| formula | symmetry | case | theory | remark | result | expt. |
|---|---|---|---|---|---|---|
| tetragonal intermetallic Mn₅Pt₃ | P4/mmm | - | BEEF-vdW | doubtful: it includes the strain energy of another functional's geometry | formation energy from the elements -0.1 eV/atom | - |
| Al₂O₄Zn spinel | - | +1% strain along [110], no Poisson relaxation | LAK | doubtful | directional harmonic mean hole mass ⟨1/mh*⟩⁻¹ 1.129 m0 | - |
| monoclinic NbTaTe₈VW | Cm | ε_biax = +3% in the (100) plane | r²SCAN+rVV10 | - | maximum first-shell V–neighbour separation r_max 2.768 Å; lattice strain perpendicular to the (100) planes -3.885 % | - |
| MgZn2S3 | P-3m1 | - | PBEsol | - | Hill-averaged shear modulus GH 51.15 GPa; Young's modulus (Voigt–Reuss–Hill average) 129.5 GPa; C11 163.2 GPa; C12 58.97 GPa; C13 53.84 GPa | - |
| trigonal CaAg₂S₂ (calcium silver sulfide) | P-3m1 | under 10 GPa pressure | evGW@r²SCAN | - | E_onset (α = 10 μm⁻¹) 3.932 eV; reflectance at 589 nm 20.64 %; optical constant n at 589 nm 2.666; absorption index k at 589 nm 0.001; optical constant n at 193 nm 2.653; absorption index k at 193 nm 1.669 | - |
| rhombohedral ReAgF₆ (rhenium silver fluoride) | R-3 | - | LDA | - | calculated bandgap 0.0 eV | - |
| W | Im-3m | -0.75% uniaxial strain along [111] | WC | - | volume 16 Å³ per atom | unstrained W (Im-3m): volume = 15.85 Å³/atom (298 K, diffraction) |
| monoclinic BaO₈P₂Se | C2/m | - | DD-r²SCANH | - | calculated bandgap 5.5 eV | - |
| trigonal Cr₂PdS₆ (chromium palladium sulfide) | P-31m | under 2 GPa pressure | PBEsol | - | DOS within ~0.2 eV of EF 0.506 states/eV per atom; spin polarization P close to the Fermi level 67.45 %; largest local magnetic moment (spin contribution) 2.260 μB | - |
| Cr3S4 | R-3 | at 4 GPa | mBEEF | - | DOS within ~0.4 eV of EF 0.578 states/eV per atom | - |
| monoclinic Cu₂GeHgS₂SeTe | Cm | at the lattice parameters of Cu₂HgSiSeS₂Te | r2SCAN | - | mean NN distance 2.365 Å; avg. NN distance at the Ge site (4 neighbors) 2.368 Å | - |
| δ-NTa | Fm-3m | - | PET-OMAD-S (machine-learned potential) | - | incompressibility 374 GPa | NTa (P-6m2): bulk modulus = 369 GPa (powder, synchrotron XRD in a diamond anvil cell to 41 GPa) |
| trigonal AlAs₃B₃N | P3m1 | - | PBEsol | - | formation energy from the elements 0.3 eV/atom | - |
| monoclinic BrCl₃Ta | C2/m | - | SCAN | doubtful: it includes the strain energy of another functional's geometry | formation energy from the elements -1.4 eV/atom | - |
| MgCdHgS3 | C222 | - | r2SCAN | - | directional harmonic mean hole mass ⟨1/mh*⟩⁻¹ 0.465 m0; configurational energy (Imm2 ordering taken as zero) 0.213 meV atom⁻¹ | - |
| In3GaO | Pm-3m | - | LDA | - | DOS within ~0.2 eV of EF 0.590 states/eV per atom; C11 64.43 GPa; C12 51.69 GPa; C44 -10.31 GPa | - |
| cubic RbReF₆ (rubidium rhenium fluoride) | Fm-3m | - | PBEsol | - | volume 25 Å³ per atom | - |
| triclinic Sr₂Se₃ (strontium selenide) | P-1 | - | PBEsol | doubtful | directional harmonic mean hole mass ⟨1/mh*⟩⁻¹ 0.916 m0 | - |
| NbVO5 | Cc | +1% uniaxial strain along [010] | r2SCAN | doubtful | conduction-band effective mass 1.95 m0 | - |
| orthorhombic AlGaNSb | Pmc2₁ | - | PBEsol | - | volume 18 Å³ per atom | - |
| tetragonal intermetallic CrPt | P4/mmm | - | PBEsol+DMFT | - | largest long-lived d-shell local moment in the paramagnetic state 2.002 μB; highest instantaneous on-site magnetic moment of the d electrons 2.804 μB | - |
| Nb4AlC2 | R-3m | - | r2SCAN | - | ρ 6.913 g/cm³; mean NN distance 2.287 Å; unit cell dimension a 3.122 Å; c-axis lattice parameter 36.09 Å; avg. NN distance at the Al site (12 neighbors) 3.017 Å | - |
| rhombohedral ordered Hg₀.₆Mg₀.₄Te | R-3m | - | r2SCAN | doubtful: the k-mesh, or the interpolation on it, may be too coarse | DOS within ~0.2 eV of EF 0.408 states/eV per atom | - |
| cubic intermetallic RuPtAgAl | F-43m | - | r2SCAN | - | unit cell dimension a 6.245 Å; ρ 11.75 g/cm³; mean NN distance 2.704 Å | - |
| orthorhombic intermetallic SrIrIn | Pnma | - | TM | - | DOS within ~0.4 eV of EF 0.477 states/eV per atom | - |
| orthorhombic MnB₄ (manganese boride) | Pnnm | - | PET-OMat-S (machine-learned potential) | - | volume 7 Å³ per atom | MnB4 (C2/m): volume = 7.33 Å³/atom (diffraction) |
| monoclinic Pt₅Ge (platinum germanide) | C2/m | - | WC | doubtful: it includes the strain energy of another functional's geometry | formation energy from the elements -0.2 eV/atom | - |
| cubic Mg₆SnO₈ (magnesium tin oxide) | Fm-3m | - | PBEsol | - | incompressibility 134 GPa | - |
| hexagonal intermetallic Ti₃Cu₂In₃ | P-62m | +1.6% (0001) biaxial strain, out-of-plane dimension fixed | TM | - | DOS within ~0.2 eV of EF 0.740 states/eV per atom; spin polarization P close to the Fermi level -37.87 %; largest local magnetic moment (spin contribution) 0.178 μB | - |
| orthorhombic intermetallic CuBi | Pmma | ε_biax = +2% in the (001) plane | r²SCAN+D3(BJ) | doubtful | DOS within ~0.2 eV of EF 0.329 states/eV per atom | - |
| monoclinic C₄H₁₀N₄O₂ | P2₁/c | under +1.8% shear between [010] and [001] | HSE06+BSE | - | Eb^exc of the direct-exciton ground state 1.429 eV; optical gap (lowest bright exciton) 4.890 eV; refractive index n at 589 nm with electron-hole interaction 1.762 | - |
| tetragonal intermetallic Co₄Fe₃Ni | P-4m2 | - | PBEsol+DMFT | - | largest long-lived d-shell local moment in the paramagnetic state 1.736 μB; highest instantaneous on-site magnetic moment of the d electrons 2.341 μB | - |